Pb$_{4}$AuRh(100) surface in I422, 7.1-Å-thick slab
functional: DFT (LDA)
calculated band gap: 0.00 eV

Pd$_{2}$MoNbSi$_{2}$ in Pmn2$_{1}$
functional: DFT-PBE
calculated band gap: 0.00 eV

vacancy-ordered double perovskite PbCs$_{2}$Cl$_{6}$(111) surface, 6.3-Å-thick slab
functional: PBE0@PBE
calculated band gap: 3.53 eV

NiSi, (001)-oriented film, thickness ≈ 9 Å, Ir substituted for the outermost Ni
functional: DFT-PBEsol
calculated band gap: 0.00 eV

GaIn$_{2}$Sc$_{3}$N$_{6}$ in C2/m
functional: hybrid DFT (HSE06)
calculated band gap: 3.03 eV

2H-GaAs(11$\bar{2}$0) surface, 8.1-Å-thick slab
functional: PBE0@PBE
calculated band gap: 2.75 eV
experiment: bulk GaAs (phase not stated): band gap 1.4 eV (cesiated surface)

Sc$_{4}$SeTe$_{4}$S, 2D sheet
functional: DFT (r2SCAN)
calculated band gap: 0.61 eV

ZnSiN2 in R-3m
functional: PBE0
calculated band gap: 4.25 eV

In2SeS in P3m1
functional: HSE06@PBE
calculated band gap: 1.14 eV

beta-AgLi(110) surface in Pm$\bar{3}$m, 4.4-Å-thick slab
functional: r²SCAN+D3(BJ)
calculated band gap: 0.00 eV

GeSiO$_{4}$(100) surface in Cmmm, 12.3-Å-thick slab
functional: HSE03
calculated band gap: 3.99 eV

monoclinic ZrO$_{2}$(001) surface, 10.6-Å-thick slab
functional: DFT-PBE
calculated band gap: 3.93 eV
experiment: bulk ZrO2 (P21/c): band gap 5.3 eV